Calculated properties

formula & space group & case & functional & remark & calculated band gap [eV] & lab value \\
\hline
La$_{3}$LuO$_{6}$(010) surface & Cm & 7.7 Å thick & HSE06 hybrid DFT & - & 3.85 & - \\
MoSTe & Cm & sheet, 2 layers thick & PBE+D3(BJ) & - & 0.93 & - \\
Cd$_{6}$STe$_{5}$ & P31m & - & PBE0@PBE & - & 2.13 & - \\
B33 ZrNi & Cmcm & (110) surface, 12.5 Å film & DFT (PBE) & - & 0.00 & bulk ZrNi (CrB type, Cmcm): band gap = 0 eV (a metal, no gap) \\
MoS$_{2}$Se$_{2}$W & Cm & sheet, 2 layers thick & HSE06@PBE & - & 1.63 & MoS2Se2W (alloy, P63/mmc): optical gap = 1.74 eV (nanostructure, UV-Vis absorbance) \\
HfS$_{2}$ & P6$_{3}$/mmc & sheet, 2 layers thick & LDA+SOC & - & 0.59 & bulk HfS2 (1T layered, P-3m1): band gap = 2.0 eV \\
InN$_{3}$ScY(010) surface & Imm2 & 7.1 Å thick & DFT (PBE) & - & 1.19 & - \\
Hf2ZrSnO8 & I-42m & - & HSE06 hybrid DFT & - & 5.36 & - \\
rock-salt RbH & Fm-3m & - & HSE06@PBE & - & 3.86 & optical gap = 4.91 eV (at an unstated temperature, by optical transmission) \\
AlInSb$_{2}$(110) surface & I-42d & 4.5 Å thick & HSE06@PBE & - & 1.79 & - \\
L11 PtCu & R-3m & (11-20) surface, 5.5 Å film & DFT (PBEsol) & - & 0.00 & - \\
CGeSiSn(11-20) surface & P3m1 & 7.4 Å thick & DFT (PBEsol) & - & 0.26 & - \\
MgNb$_{2}$O$_{9}$Pb$_{2}$Sr & P-3m1 & - & DFT (PBE) & - & 2.80 & - \\
In$_{2}$Ni(101) surface & I4/mcm & 10.5 Å thick & r2SCAN meta-GGA & - & 0.00 & - \\
Al$_{2}$GaP$_{3}$ & P3m1 & - & optB88-vdW & - & 1.70 & - \\
zinc-blende BSb & - & - & PBE+D3(BJ) & - & 0.73 & - \\
Ba$_{2}$ClP & R-3m & - & DFT (PBE) & - & 1.47 & - \\
PdSi & P213 & (001) surface, 9.7 Å film & r2SCAN meta-GGA & - & 0.00 & bulk PdSi (B31, Pnma): band gap = 0 eV (a metal, no gap) \\
Cr$_{2}$MoN$_{6}$Ti$_{3}$ & P-6 & - & AM05 & - & 0.00 & - \\
3R-MoS2 & R3m & sheet, 1 layer & PBE0@PBE & - & 2.96 & - \\
Li2NbBiO6 & R-3 & (11-20) surface, 10.4 Å film & HSE06@PBE & - & 2.40 & - \\
Sr3ZrHfSnO9 & Amm2 & - & r2SCAN meta-GGA & - & 4.64 & - \\
K$_{2}$Te(111) surface & Fm-3m & 4.8 Å thick & DFT (PBEsol) & - & 1.95 & - \\
WS3 & P4/ncc & sheet, 2 layers & HSE06@PBE & - & 1.58 & - \\
GeS(11-20) surface & R3m & 3.8 Å thick & HSEsol & doubtful: the cells may differ in a second way, such as a distortion that only some of them made, so their differences needn't come from the stated change & 1.69 & bulk GeS (Pnma): band gap = 1.59 eV (single crystal, room-temperature absorption) \\
HfZrO4 & P21/m & (010) surface, 5.4 Å film & HSE06@PBE & - & 4.92 & - \\
B2 MnNi & - & - & DFT (PBE) & - & 0.00 & MnNi (L1_0, P4/mmm): band gap = 0 eV (a metal, no gap) \\
TaFe & Pm-3m & - & DFT (PBEsol) & - & 0.00 & - \\
Ba$_{2}$O$_{6}$TiZr & P4/mmm & - & DFT (PBEsol) & - & 2.11 & Ba2O6TiZr (alloy, Pm-3m): band gap = 3.3 eV (diffuse reflectance) \\
N$_{3}$Sc$_{2}$Y(001) surface & Cmcm & 7.0 Å thick & DFT (PBE) & - & 0.49 & - \\
AgGaSeTe & Cc & - & vdW-DF-cx & - & 0.37 & - \\
orthorhombic ZnSb & Pbca & (001) surface, 12.1 Å film & HSE06@PBE & - & 0.72 & bulk ZnSb (Pbca): band gap = 0.5 eV (298 K) \\